{"compound": "CaGaC3", "space_group": "Pmmm, #47", "method": "r²SCAN", "energy of formation [eV per atom]": 0.03}
{"compound": "Cd2B9N9", "space_group": "P-6", "method": "r²SCAN", "energy of formation [eV per atom]": -1.23}
{"compound": "Mg2ZnSb6", "space_group": "I4122, #98", "method": "r2SCAN+rVV10", "energy of formation [eV per atom]": -0.14}
{"compound": "GeSb12O20", "space_group": "I23, #197", "method": "HSE", "energy of formation [eV per atom]": -1.24}
{"compound": "ZnSn2Cl6", "space_group": "P-1", "method": "r²SCAN", "energy of formation [eV per atom]": -1.22}
{"compound": "Ir5Al3", "space_group": "P4/mmm, #123", "method": "r²SCAN", "energy of formation [eV per atom]": -0.62}
{"compound": "Fe5O8", "space_group": "P43212, #96", "method": "r2SCAN+U", "energy of formation [eV per atom]": -1.56}
{"compound": "C15 ZrMo2", "method": "r²SCAN", "energy of formation [eV per atom]": -0.13, "experiment": "formation enthalpy -17.4 kJ/mol (powder, high-temperature direct synthesis calorimetry)"}